Simulation summary

formula, space group, system, functional, remark, computed energy band gap [eV], experiment
(10-10) wurtzite gallium arsenide surface, -, thickness t = 13.9 Å, HSE06@PBE, -, 1.47, "bulk GaAs (zincblende, F-43m): band gap = 1.4 eV"
Pb3S2Se, I4/mmm, "(110) surface, 6.1 Å film", DFT-PBE, -, 1.42, -
(110) TiAuAg2 surface, "P4/mmm, tetragonal", thickness t = 4.8 Å, DFT-PBE, -, 0.00, -
IrCoCdSi, P4mm, "(110) surface, 8.0 Å film", DFT (LDA), -, 0.00, -
BiSbSeTe2, "R3m, rhombohedral", -, HSE06@PBE, doubtful: the gap is so narrow that the bands may be crossed or inverted, 0.04, -
cubic RbBH4, F-43m, "(001) surface, 13.9 Å film", DFT-PBEsol, -, 5.69, -
(100) titanium monosilicide surface, "Cmmm, orthorhombic", thickness t = 5.4 Å, r²SCAN+rVV10, -, 0.00, "bulk TiSi (Pnma): band gap = 0 eV (metallic, no gap)"
boron phosphide, "Fmm2, orthorhombic", "2D slab, 3 monolayers", DFT (LDA), -, 0.56, bulk BP (F-43m): band gap = 2.0 eV (300 K)